Rb2U2O7 (P21/c) by DFT (r2SCAN) => net moment 0.00 μB/atom
LaZn11 (I41/amd), (210) surface by the study of adsorption in HSE06+D4 (starting from r2SCAN's structures) => adsorption energy of OH by HSE06+D4 -1.05 eV, adsorption energy of Cl by HSE06+D4 -1.92 eV, adsorption energy of Cl less that of OH by HSE06+D4 -0.87 eV
SnCdCu2TeSe3 (Cm, No. 8) by the study of doping limits (r2SCAN+rVV10, against HSE06's band edges) => n-type doping limit below the conduction-band bottom 0.099 eV, p-type doping limit above the valence-band top 0.01 eV
Pd5InAl2 (I4/mmm) by DFT (r2SCAN) => energy of formation -0.76 eV/atom
AuSe2 (P21/m, No. 11) by r2SCAN+rVV10 => density 8.59 g/cm³, energy above competing phases 13 meV/atom, cohesive energy 3.12 eV/atom, states at Fermi level 0.07 per eV per atom
Hg2GeSe4 (I-4, No. 82) by DFT (r2SCAN) => shear modulus 17 GPa, Young's modulus 44 GPa
PdAl6 (Cmcm) by DFT (r2SCAN) => energy of formation -0.18 eV/atom
HfMg2Sc2 (I4/mmm, No. 139) by DFT (r2SCAN) => energy of formation -0.03 eV/atom
bilayer Ruddlesden-Popper Mo2Sr3O7, (001) surface plane, slab: large by learned potential, on a structure that it relaxed and DFT didn't => adsorption energy of N by a learned potential, on a structure that it relaxed and DFT didn't 1.94 eV
Lu4Ca3O9 (R3, No. 146) by hybrid DFT (HSE06) => calculated band gap 5.42 eV
Ta5HfC5 (C2/m, No. 12), (010) surface plane by DFT (r2SCAN) => adsorption energy of F by r2SCAN -1.709 eV
MoGeAs (C2/m, No. 12) by DFT (r2SCAN) => energy of formation -0.18 eV/atom
Lu8Y7MoO24 (P-3m1), (10-10) surface by DFT (r2SCAN) (remark: may be polar) => surface energy 1.22 J/m2
IrLa2O6 (P21/c, No. 14) by DFT (r2SCAN) => largest atomic moment 1.11 μB, magnetisation 0.00 T, lead of parallel spins over the best other order -21 meV per magnetic atom
YPdAg (Cmcm), no spin by DFT (r2SCAN) => volume 20.8 Å³/atom
Ru9CoTc3 (Pm, No. 6) by DFT (r2SCAN) => volume 13.7 Å³/atom
NbTa4Ge3 (I4/mcm, No. 140), (102) surface plane by DFT (r2SCAN) => surface energy 2.27 J/m2
Sc3AuO6 (P-1, No. 2), (110) surface plane by HSE06, as a correction to r2SCAN => electron affinity by HSE06 3.86 eV, ionisation energy by HSE06 at the most stable face 7.43 eV
ordered Tl3Mg0.125Zn0.875Cl5 (I-4m2, No. 119), (112) surface plane by DFT (r2SCAN) => surface energy 0.15 J/m2
CuNbSi2 (P4/nmm, No. 129), (113) surface plane by DFT (r2SCAN) => work function 4.56 eV
Ni3MnGe2 (P21/m, No. 11), (100) surface plane, slab: large by DFT (r2SCAN) => adsorption energy of H by r2SCAN -0.05 eV, adsorption energy of Cl by r2SCAN -0.66 eV, adsorption energy of H less that of Cl by r2SCAN 0.62 eV
AlZn2Ta (P4/mmm, No. 123), (221) surface plane by DFT (r2SCAN) => work function 4.42 eV
IrMgNd4 (F-43m, No. 216) by DFT (r2SCAN) (remark: 4f moments left out) => net moment 0.00 μB/atom
Er2CuAl (Fm-3m) by r2SCAN+rVV10 (remark: 4f moments left out) => net moment 0.00 μB/atom
AlHg2AgTe4 (Pmn21, No. 31) by HSE06+D3 => energy of formation -0.28 eV/atom
Rh7Sc4Ge6 (Im-3m, No. 229) by DFT (r2SCAN) => energy of formation -0.98 eV/atom
Co2Fe2Ge (R-3m, No. 166), (01-15) surface plane by DFT (r2SCAN) => surface energy 1.98 J/m2
trirutile magnesium tantalate by an optimally tuned hybrid with spin-orbit coupling => calculated band gap 5.07 eV; vs experimental value: band gap = 4.28 eV (absorption edge in optical transmission)
Li2TeCl6 (P-31m, No. 162) by hybrid DFT (HSE06) => calculated band gap 3.42 eV
alpha-lithium gallate by DFT (r2SCAN) => volume 8.8 Å³/atom; vs experimental value: LiGaO2 (Pna21): volume = 10.75 Å³/atom (diffraction)
Cu2ZnGeSe4 (I-4), (100) surface by r2SCAN+rVV10 => surface energy 0.79 J/m2
Cu12RhO16P3 (P1, No. 1) by DFT (r2SCAN) => volume 11.4 Å³/atom